Computed values

Crystal	Space group	Case	measured	Method	Remark	Result
tetragonal BaEu4Y4	I4/mmm	-	-	PBEsol	-	elastic constant C13 20.74 GPa; elastic constant C33 34.28 GPa; elastic constant C44 23.90 GPa; largest spin moment on one atom 7.004 μB; Poisson's ratio (Hill average) 0.257; longitudinal speed of sound in a polycrystal 2.736 km/s
FePd6Pt	P4/mmm	-	-	PBEsol	-	volume 14.3 Å³ per atom
CdHg3S2TeSe	Amm2	-	-	r²SCAN	-	lattice constant a 4.353 Å; lattice constant b 8.703 Å; lattice constant c 12.30 Å; density 7.016 g/cm³; mean distance to the nearest neighbour 2.620 Å
tetragonal cesium tribromocuprate(II)	I4/mmm	-	CsCuBr3 (C2221): volume = 30.98 Å³/atom (diffraction)	r²SCAN	-	volume 30.9 Å³ per atom
LaPd4Al3	C2/m	+1% biaxial strain in the (0001) plane	-	TM	-	density of states within about 0.2 eV of the Fermi level 0.527 states/eV per atom
InAl3SbAs3	P3m1	-	-	HSE06	doubtful: it includes the strain energy of another functional's geometry	energy of formation -0.44 eV per atom
monoclinic scandium(III) oxide	C2/m	-	Sc2O3 (cubic, Ia-3): band gap = 6.0 eV	DD-PBE0	-	computed smallest direct gap 6.064 eV
monoclinic Hf2NbS5Te	Cm	-	-	LDA	-	density of states within about 0.2 eV of the Fermi level 0.404 states/eV per atom
rhombohedral Co3Al2	R-3m	-	-	PBEsol	-	net moment 0.51 μB per atom
orthorhombic ZrCuAl	Imma	-	-	EAM (force field)	-	volume 16.4 Å³ per atom
tetragonal Mn3AuN	P-4m2	ε_biax = -1.5% in the (110) plane	-	PBEsol	-	volume 11.5 Å³ per atom
trigonal ordered MoS0.5Te1.5	P3m1	ordered, space group P3m1, 18% unlike pairs	-	rev-vdW-DF2	-	volume 23.4 Å³ per atom
DyFe3B2	P6/mmm	+6.75% shear strain between [11-20] and [0001]	-	PBEsol+SOC	-	density of states within about 0.2 eV of the Fermi level 1.476 states/eV per atom; largest spin moment on one atom 4.607 μB; largest orbital moment on one atom, in size 2.331 μB
rhombohedral PtPdSi4	R-3m	-	-	LDA	-	density of states within about 0.2 eV of the Fermi level 0.337 states/eV per atom
Co3Cu5	P4/mmm	-	-	MACE-MPA-0 (machine-learned potential)	-	lowest optical phonon at the zone centre (negative if imaginary) 68.70 cm⁻¹
tetragonal ordered Cd0.2Zn0.8O	I4/mmm	-	-	PBEsol	-	volume 10.5 Å³ per atom